Computed values

- TiRh3 (space group Pm-3m): DFT-PBE lowest Γ-point phonon frequency excluding acoustic modes (imaginary reported as negative) 161.7 cm-1
- Mn4O3S3 (space group R32), +3% (0001) biaxial strain: HSEsol largest local spin magnetic moment μ_spin 4.472 μ_B
- orthorhombic SnSe (space group Pnma): DFT (LDA) lowest Γ-point phonon frequency excluding acoustic modes (imaginary reported as negative) 33.51 cm-1
- cubic perovskite CsHgCl3: DFT-PBE length of lattice vector a 5.401 angstrom, D_calc 4.636 g/cm^3, mean nearest-neighbour (NN) spacing 2.924 angstrom, minimum first-shell coordination distance d_min of Hg 2.700 angstrom, first-shell Hg bond distance (max.) 2.700 angstrom; vs experiment: a = 5.44 Å (perovskite)
- MnCu2O3 (space group Pmmn): PBE+U magnetic moment per atom 0.00 Bohr magnetons per atom
- Li4AuInPb2 (space group R-3m): PET-OMat-S (machine-learned potential) E_f -0.34 eV per atom
- 2H-TaS2 (space group P63/mmc): r2SCAN+rVV10 electronic DOS in a window of about ±0.2 eV centered on the Fermi energy 0.710 states/eV per atom
- AlGa2P3O12 (space group C2), ε_[010] = +3%, uniaxial: DFT-PBE length of lattice vector a 8.673 angstrom, b-axis lattice constant 5.173 angstrom, lattice parameter c 11.14 angstrom, D_calc 2.999 g/cm^3, mean nearest-neighbour (NN) spacing 1.588 angstrom, minimum first-shell coordination distance d_min of P 1.539 angstrom
- Cu2AlGaO4 (space group P-3m1): MACE-MPA-0 (machine-learned potential) atomic volume 10.9 Å3/atom
- InB2P3 (space group Imm2): MACE-MPA-0 (machine-learned potential) atomic volume 15.3 Å3/atom
- YNbO4 (space group P-4m2), under 12 GPa: revPBE atomic volume 11.3 Å3/atom; vs experiment: YNbO4 (C2/c) at ambient pressure: volume 12.36 Å³/atom (diffraction)
- rock-salt NaCl (space group Fm-3m), under 4 GPa: DFT-r2SCAN melting temperature Tm 1596 K; vs experiment: NaCl (NaCl type, Fm-3m) at ambient pressure: melting point 1074 K
- P2O3 (space group Fd-3m): DFT (LDA) atomic volume 15.2 Å3/atom; vs experiment: P2O3 (P21/m): volume 16.60 Å³/atom (diffraction)
- Ba2CdHgO4 (space group Pmn21): DFT-PBEsol D_calc 7.848 g/cm^3, mean nearest-neighbour (NN) spacing 2.344 angstrom, length of lattice vector a 3.639 angstrom, b-axis lattice constant 6.220 angstrom, lattice parameter c 12.18 angstrom, average distance from the O site to its first coordination shell 2.245 angstrom
- GaP (space group P63/mmc): MACE-MPA-0 (machine-learned potential) atomic volume 17.1 Å3/atom; vs experiment: GaP (F-43m): volume 20.24 Å³/atom (diffraction)
- NaIn3 (space group Pm-3m): PET-MAD-S 1.6 (machine-learned potential) E_f -0.17 eV per atom